First-principles data

crystal & space group & theory & calculated energy band gap [eV] & expt. \\
\hline
RbAgZnS$_{2}$ & C2/c & DD-r2SCANH+SOC & 2.79 & RbAgZnS2 (alloy, I4/mmm): band gap 2.05 eV (UV-vis diffuse reflectance) \\